Computed values

Mg2SiO4 (Cmc21, no. 36), at 5 GPa by PBEsol -> static dielectric constant κ 14.0 [measured: Mg2SiO4 (forsterite, Pnma) at ambient pressure: static permittivity 6.2 (298 K)]
MoRh3Zn2 (P4/mmm, no. 123) by PBEsol -> bulk resistivity × MFP, basal plane 6.785 10⁻¹⁶ Ω m², out-of-plane (c-axis) ρλ product 13.79 10⁻¹⁶ Ω m², isotropic Poisson ratio (VRH) 0.307, polycrystalline longitudinal elastic wave velocity v_l 5.734 km/s, S-wave velocity of the polycrystalline material 3.026 km/s, elastic-constant Debye temperature T_D 422.7 K
Mg3Y3IrSi2 (P-62m, no. 189) by SCAN (remark: doubtful: it includes the strain energy of another functional's geometry) -> heat of formation -0.75 eV/atom
CaTiPt2Al (I-4m2, no. 119) by HSE06 -> bulk elastic modulus 115 GPa
BAl2P2As (P3m1, no. 156) by PET-MAD-S 1.6+D3(BJ) (machine-learned potential) -> frequency of the lowest Γ-point optical mode (negative values denote imaginary frequencies) 85.73 cm⁻¹
Zn2GeSiN4 (I-4) by mBJ (remark: doubtful) -> orientationally averaged effective hole mass (harmonic average) 1.520 m_0
ordered Sr0.5Ca0.5Se2 (P2/c, no. 13) by r2SCAN+D4 -> calculated band gap E_g 1.30 eV
ordered InP0.8Sb0.2 (R3m, no. 160) by GAM -> heat of formation -0.02 eV/atom
K4SnPbSe2Te2 (Pm, no. 6) by r2SCAN -> nearest-neighbor distance averaged over Pb atoms 2.694 angstrom, nearest-neighbor distance averaged over Sn atoms 2.574 angstrom
ordered Ba0.5Sr0.5NbO3 (Fm-3m, no. 225), at 7.5 GPa by PBEsol+DMFT -> max. long-lived d moment (PM state) 0.167 μ_B, highest instantaneous on-site magnetic moment of the d electrons 1.486 μ_B, quasi-particle mass in units of the bare band mass 1.203
Ca2MgNP (P4/mmm, no. 123) by PBEsol -> average volume per atom 18.3 Å³ per atom
LaO (I-43m, no. 217) by HSE06 -> D(E) averaged from about 0.2 eV below to about 0.2 eV above E_F 0.509 states/eV per atom
ordered Mg0.5Cd0.5Se (P-4m2, no. 115), biaxial ε_∥ = +1.5%, (100) plane by r2SCAN -> calculated minimum direct band gap 1.786 eV
Mg2Hf2AsP3 (Pm), at 1.5 GPa by HSE06 -> calculated band gap E_g 0.00 eV
VMo3N4 (P-3m1, no. 164) by PBEsol (remark: without LO-TO splitting) -> highest Γ-point phonon frequency 624 cm⁻¹
ordered In0.5Al0.5P0.75Sb0.25 (R3m, no. 160), under biaxial strain of +2% in the (11-20) plane, other dimensions fixed by GW (G₀W₀@r2SCAN) -> calculated band gap E_g 1.00 eV
TaV3Si2C2 (P3m1, no. 156) by HSE06 -> frequency of the lowest Γ-point optical mode (negative values denote imaginary frequencies) 122.2 cm⁻¹
YHfNi4Ga2 (P-6m2, no. 187) by r2SCAN+rVV10 -> D(E) averaged from about 0.2 eV below to about 0.2 eV above E_F 0.615 states/eV per atom
cinnabar-type HgO by HSE06 -> calculated minimum direct band gap 2.785 eV
B1 BaO, biaxial ε_∥ = -1.2%, (001) plane by LDA -> static dielectric constant κ 127.7 [measured: unstrained BaO (Fm-3m): static permittivity 34 (at 248 and 333 K, 600 MHz)]
3R-MoS2 (R3m, no. 160) by r2SCAN+rVV10 -> average volume per atom 18.0 Å³ per atom [measured: volume 17.61 Å³/atom (diffraction)]
Co4Ni3Pt3Cu2 (I4/mmm, no. 139) by PET-OMat-S (machine-learned potential) -> isotropic shear modulus μ (Hill approximation) 81.65 GPa, modulus of elasticity (Hill average) 213.5 GPa, maximum zone-centre vibrational frequency of the computational cell 250.4 cm⁻¹, energy relative to the composition-weighted average of Co2Pt3Cu and Co2Ni3Cu in their P4/mmm forms -26.41 meV/atom, isotropic Poisson ratio (VRH) 0.307, polycrystalline longitudinal elastic wave velocity v_l 4.821 km/s
ordered SiSe0.5S1.5 (P21, no. 4) by LDA -> heat of formation -0.66 eV/atom
In5As2Sb3 (R3m) by r2SCAN0 -> calculated minimum direct band gap 0.602 eV [measured: InAs0.4Sb0.6 (alloy, F-43m): optical gap 0.1 eV (298 K, approximate composition of gap minimum; may be raised by Moss-Burstein shift, optical absorption)]
CdPSeTe2 (C2/m) by PBE0 -> calculated minimum direct band gap 2.231 eV
KCaBr3 (Cmcm) by mBEEF -> heat of formation -2.28 eV/atom
BaFeRhP2 (I-4m2, no. 119) by PBEsol -> heat of formation -0.98 eV/atom
RbScTe2 (P63/mmc, no. 194) by LDA -> bulk elastic modulus 37 GPa
ordered In2Sn0.5Ge0.5S (I-4, no. 82) by PET-OMAD-S+D3(BJ) (machine-learned potential) -> isotropic shear modulus μ (Hill approximation) 15.97 GPa, modulus of elasticity (Hill average) 43.20 GPa, maximum zone-centre vibrational frequency of the computational cell 247.7 cm⁻¹, energy relative to the composition-weighted average of In2SnS and In2GeS in their I-42d forms 5.489 meV/atom, isotropic Poisson ratio (VRH) 0.353, polycrystalline longitudinal elastic wave velocity v_l 3.645 km/s
InGa5As3Sb3 (P3m1, no. 156), biaxial ε_∥ = +1.6%, (0001) plane by HSE06 -> calculated band gap E_g 0.19 eV
Pb2HgSTe2 (P-3m1, no. 164) by PBEsol -> average volume per atom 28.6 Å³ per atom
LuRhAu2 (P4/mmm, no. 123), lattice fixed to that of ScRhAu2 by HSE06 -> calculated band gap E_g 0.00 eV